{"compound": "CuZn2IrO6", "space_group": "P21/c", "system": "193Ir Mössbauer spectrum", "method": "DFT (r2SCAN)", "Ir quadrupole splitting [mm/s]": 3.41, "EFG tensor eigenvalue V_zz for Ir [×10²¹ V/m²]": 21.3, "η of the EFG at Ir": 0.47}
{"compound": "cubic Y2O3", "space_group": "Ia-3", "system": "Mn on Y's site, site 8a at 0 0 0, in the growth that favours it most", "method": "r2SCAN with HSE06 band edges", "formation energy ΔE_f with the Fermi level at the center of the bandgap [eV]": 1.34}
{"compound": "barium iron rhodium oxide Ba₂FeRhO₆", "space_group": "Fm3̄m", "method": "DFT (r2SCAN)", "Curie–Weiss temperature [K]": 50}
{"compound": "Cu-Au-Al compound Cu₂AuAl", "space_group": "I4/mmm", "system": "197Au Mössbauer resonance", "method": "DFT (r2SCAN)", "Au quadrupole splitting [mm/s]": -1.91, "EFG tensor eigenvalue V_zz for Au [×10²¹ V/m²]": -18.0, "η of the EFG at Au": 0.00}
{"compound": "wurtzite gallium(III) antimonide", "space_group": "P6₃mc", "method": "r2SCAN + SOC", "remark": "The undoped crystal's own electrons and holes change the coefficient by 10 μV/K or more up to 10¹⁹ per cm³ at 600 K and up to 10¹⁹ at 900 K, and the second set's often at heavier doping and lower temperature too. Those values, of which some even have their sign reversed, hang on the gap, and on giving electrons and holes the same relaxation time. r2SCAN usually makes a gap too narrow. HSE06 gives these bands a gap of 0.50 eV", "Seebeck coefficient at zero doping and 300 K with 1/τ(E) ∝ DOS(E) [uV/K]": -67}
{"compound": "chalcopyrite silver selenogallate", "system": "using the r²SCAN-relaxed structure", "measured": "band gap 1.7 eV (optical absorption edge)", "method": "G0W0 from r2SCAN, plus r2SCAN's shift by spin-orbit coupling", "calculated minimum vertical gap between the valence and conduction bands [eV]": 1.63}
{"compound": "Fe-Ni-Pt compound FeNiPt₂", "space_group": "Pmmm", "method": "r2SCAN + SOC", "μ_orb of Fe (spins ∥ b) [μB]": 0.064, "μ_orb of Pt (spins ∥ b) [μB]": 0.083, "Fe orbital moment for magnetization along the c axis [μB]": 0.084, "Ni orbital moment for magnetization along the c axis [μB]": 0.041, "Pt orbital moment for magnetization along the c axis [μB]": 0.091}
{"compound": "europium tin phosphide EuSnP", "space_group": "P4/nmm", "measured": "Curie-Weiss temperature 18.9 K (in a field perpendicular to c, by magnetic susceptibility, on a single crystal)", "method": "r2SCAN+U", "Curie–Weiss temperature [K]": -5.1}
{"compound": "lead tin telluride PbSn₃Te₄", "space_group": "Cmmm", "system": "neutral V_Te defect, 4i site at (0, 0.25, 0), Te-rich conditions", "method": "r2SCAN+rVV10", "ΔE_f without atomic relaxation [eV]": 2.91}
{"compound": "Sc-Cu compound Sc₃Cu₄", "space_group": "I4/mmm", "method": "DFT (r2SCAN)", "electron count per formula unit in the interstitial region": 0.17}
{"compound": "La2CuAu", "space_group": "P21/m", "method": "DFT (r2SCAN)", "absolute value of eQV_zz/h at the gold nucleus [MHz]": 290, "frequency of the uppermost Au NQR line [MHz]": 145}
{"compound": "AgCe₂O₂S₂", "space_group": "P3̄m1", "method": "hybrid DFT (HSE06)", "maximum absolute site-projected moment within Ce spheres [μB]": 0.53}